Formula & Space group & Method & Remark & Highest optical phonon frequency at Γ [cm⁻¹] & measured \\
\hline
zinc indium titanium oxide (ZnIn2TiO6) & #146 & r2SCAN & without LO-TO splitting & 680 & - \\
Sb4Te3 & R-3m & r2SCAN+rVV10 & without LO-TO splitting & 177 & - \\
KYP4O12 & #15 & r2SCAN & without LO-TO splitting & 1356 & - \\
CaZn2(PO4)2 & P-1 & r2SCAN & without LO-TO splitting & 1161 & - \\
YbBr2 & Pbca & r2SCAN+rVV10 & without LO-TO splitting & 167 & - \\
bismuth magnesium gold telluride (BiMgAuTe3) & #11 & r2SCAN+rVV10 & has imaginary modes; without LO-TO splitting & 263 & - \\
HgCdTeSe & R3m & r2SCAN+rVV10 & without LO-TO splitting & 162 & - \\
Ag3(CO3)2 & #2 & r2SCAN+rVV10 & without LO-TO splitting & 1503 & - \\
MnSiON & #29 & r2SCAN+U & without LO-TO splitting & 974 & - \\
SrP2 & P21/c & r2SCAN & without LO-TO splitting & 428 & - \\
samarium copper tin sulfide (Sm3CuSnS7) & #173 & r2SCAN & without LO-TO splitting & 384 & - \\
(O2)SnF5 & C2 & r2SCAN+rVV10 & without LO-TO splitting & 1799 & - \\
rubidium manganese telluride (Rb2MnTe2) & #72 & r2SCAN+rVV10 & without LO-TO splitting & 196 & - \\
Ga2TeSeS & #9 & r2SCAN+rVV10 & without LO-TO splitting & 383 & - \\
MgCdSn2P4 & I-4 & r2SCAN+rVV10 & without LO-TO splitting & 369 & - \\
tin selenide (SnSe5) & #12 & r2SCAN+rVV10 & without LO-TO splitting & 265 & - \\
LiFeMoO4Cl & P21/m & r2SCAN+U & without LO-TO splitting & 947 & - \\
hafnium zirconium sulfide (HfZr3S8) & #166 & r2SCAN+rVV10 & without LO-TO splitting & 332 & - \\
Mn(SCN)2 & #12 & r2SCAN+rVV10 & without LO-TO splitting & 2142 & - \\
Gd5O4(SeO3)2Br3 & #12 & r2SCAN & without LO-TO splitting & 883 & - \\
TeSe2 & #166 & r2SCAN+rVV10 & without LO-TO splitting & 227 & - \\
beta-Rb2CO3 & - & r2SCAN & without LO-TO splitting & 1461 & - \\
Ag3Fe(CN)6 & P-31m & r2SCAN & without LO-TO splitting & 2225 & - \\
Sr4FeRuO8 & Cmmm & r2SCAN+U & without LO-TO splitting & 779 & - \\
magnesium zinc nitride (MgZn2N2) & #164 & r2SCAN & without LO-TO splitting & 449 & - \\
cesium copper niobium selenide (Cs2CuNbSe4) & #70 & r2SCAN+rVV10 & without LO-TO splitting & 326 & - \\
strontium manganese oxide (SrMnO3) & #20 & r2SCAN+U & has imaginary modes; without LO-TO splitting & 816 & SrMnO3 (Pm-3m): highest zone-centre phonon = 508 cm⁻¹ (polycrystal, 95.8% dense, 80 K, Raman) \\
YCuHfS4 & Imma & r2SCAN & without LO-TO splitting & 356 & - \\
bismuth chromium titanium oxide (BiCr2TiO8) & #65 & r2SCAN+U & has imaginary modes; without LO-TO splitting & 747 & - \\
Fe3(BO3)2 & #58 & r2SCAN+U & without LO-TO splitting & 1286 & - \\
tin niobium fluoride (SnNbF6) & #12 & r2SCAN & has imaginary modes; without LO-TO splitting & 598 & - \\
PS3F & #7 & r2SCAN+rVV10 & without LO-TO splitting & 860 & - \\